Computed values

According to DFT (r2SCAN), t-hafnium oxide has a lowest zone-center optical phonon frequency (negative if imaginary) of 57.93 1/cm, an orientationally averaged electronic relative permittivity ε_r,∞ of 4.728, a direction-averaged n(0) of 2.174 and a birefringence n_∥ − n_⊥ relative to the optic axis of -0.111. Experiment gives HfO2 (phase not stated) an electronic permittivity of 4 (refractive index squared) and a refractive index of 1.95 (infrared).

At the DFT-PBE level, FeSi2 (P4/mmm) (+0.75% uniaxial strain along [100]) shows a lowest zone-center optical phonon frequency (negative if imaginary) of 220.2 1/cm.

According to DFT-PBEsol, a two-dimensional (2D) nanosheet of ZrSSe (+2% biaxial strain in its plane) has a lowest zone-center optical phonon frequency (negative if imaginary) of 114.4 1/cm.

At the GFN1-xTB (tight binding) level, hcp Ag (P63/mmc) (+3% biaxial strain in the (0001) plane, other dimensions held) shows a lowest zone-center optical phonon frequency (negative if imaginary) of 63.27 1/cm.

According to PET-OMat-S (machine-learned potential), Mg2SSe (R-3m) has a lowest zone-center optical phonon frequency (negative if imaginary) of 128.2 1/cm.

At the DFT (LDA) level, B8 aluminum phosphide (+1% biaxial strain in the (0001) plane, other dimensions held) shows a lowest zone-center optical phonon frequency (negative if imaginary) of 177.6 1/cm.

At the DFT-PBEsol level, TiPtSi (Pnma, #62) shows a lowest zone-center optical phonon frequency (negative if imaginary) of 77.85 1/cm.

According to DFT-PBEsol, CoPtAl (F-43m, #216) has a lowest zone-center optical phonon frequency (negative if imaginary) of 198.2 1/cm.

At the MACE-MPA-0 (machine-learned potential) level, Ba3Zr2SnO9 (P4/mmm, #123) shows a lowest zone-center optical phonon frequency (negative if imaginary) of 66.67 1/cm.

At the DFT (LDA) level, BaCaHf2O6 (Amm2, #38) shows a lowest zone-center optical phonon frequency (negative if imaginary) of -98.42 1/cm.

At the r²SCAN+rVV10 level, TaNbP2 (P-6m2, #187) (at 16 GPa) shows a lowest zone-center optical phonon frequency (negative if imaginary) of 205.3 1/cm.

According to DFT-PBEsol, Al4P3As (I-42m, #121) (-1% biaxial strain in the (001) plane) has a lowest zone-center optical phonon frequency (negative if imaginary) of 117.2 1/cm, an orientationally averaged electronic relative permittivity ε_r,∞ of 8.605 and a direction-averaged n(0) of 2.933.

According to MACE-MPA-0 (machine-learned potential), a sheet of TaSe2 has a lowest zone-center optical phonon frequency (negative if imaginary) of 130.2 1/cm.

At the SevenNet-l3i5 (machine-learned potential) level, InAlSb2 (Pmn21, #31) (-0.75% biaxial strain in the (100) plane) shows a lowest zone-center optical phonon frequency (negative if imaginary) of 30.13 1/cm.

According to DFT-PBE, Ca2ZrTiO6 (Fm-3m, #225) has a lowest zone-center optical phonon frequency (negative if imaginary) of -215.6 1/cm.

According to DFT-PBEsol, rutile titanium dioxide has a lowest zone-center optical phonon frequency (negative if imaginary) of 65.77 1/cm.

At the rev-vdW-DF2 level, Ag3Zn (Pm-3m, #221) shows a lowest zone-center optical phonon frequency (negative if imaginary) of 79.62 1/cm.

According to MACE-MPA-0 (machine-learned potential), Mg4SnSiO8 (P3m1) has a lowest zone-center optical phonon frequency (negative if imaginary) of 94.79 1/cm.

According to DFT-PBEsol, rutile lead dioxide has a lowest zone-center optical phonon frequency (negative if imaginary) of 12.69 1/cm.

According to PBE+D3(BJ), InAlPCl (R3m) has a lowest zone-center optical phonon frequency (negative if imaginary) of -35.40 1/cm.

At the revPBE level, a two-dimensional (2D) nanosheet of tungsten dioxide shows a lowest zone-center optical phonon frequency (negative if imaginary) of 468.4 1/cm.

According to DFT-PBEsol, Ruddlesden-Popper strontium orthotitanate (I4/mmm, #139) has a lowest zone-center optical phonon frequency (negative if imaginary) of 114.1 1/cm and an orientationally averaged electronic relative permittivity ε_r,∞ of 5.052. Experiment gives it an electronic permittivity of 4.5 (powder, infrared reflectivity fit).

At the revPBE level, hexagonal potassium bismuthide (P63/mmc, #194) shows a lowest zone-center optical phonon frequency (negative if imaginary) of 27.64 1/cm.

At the PET-OMat-S (machine-learned potential) level, a two-dimensional (2D) nanosheet of SnSb2Te4 (-0.8% biaxial strain in its plane) shows a lowest zone-center optical phonon frequency (negative if imaginary) of 29.94 1/cm.

According to DFT-PBE, Sn7C (P-43m, #215) (-1.5% biaxial strain in the (001) plane) has a lowest zone-center optical phonon frequency (negative if imaginary) of 35.63 1/cm.

According to DFT-PBE, SrNiOTe (Cmcm) has a lowest zone-center optical phonon frequency (negative if imaginary) of 29.54 1/cm.

According to DFT-PBE, KTlI2 (P-3m1, #164) has a lowest zone-center optical phonon frequency (negative if imaginary) of 32.57 1/cm and an orientationally averaged electronic relative permittivity ε_r,∞ of 3.829.

According to CHGNet 0.3.0 (machine-learned potential), PbCo2TiO6 (R3, #146) has a lowest zone-center optical phonon frequency (negative if imaginary) of 57.38 1/cm.

At the MACE-MPA-0 (machine-learned potential) level, NaLaHf2O6 (I-42m, #121) shows a lowest zone-center optical phonon frequency (negative if imaginary) of -125.2 1/cm.

At the SevenNet-l3i5 (machine-learned potential) level, Zr4HfO10 (R-3m, #166) shows a lowest zone-center optical phonon frequency (negative if imaginary) of 68.50 1/cm.

According to DFT-PBEsol, Al2PAs (Pmn21) (+1.6% biaxial strain in the (001) plane) has a lowest zone-center optical phonon frequency (negative if imaginary) of 73.52 1/cm, an orientationally averaged electronic relative permittivity ε_r,∞ of 9.063 and a direction-averaged n(0) of 3.010.

According to DFT (r2SCAN), δ-AuSn (P63/mmc, #194) has a lowest zone-center optical phonon frequency (negative if imaginary) of 49.19 1/cm.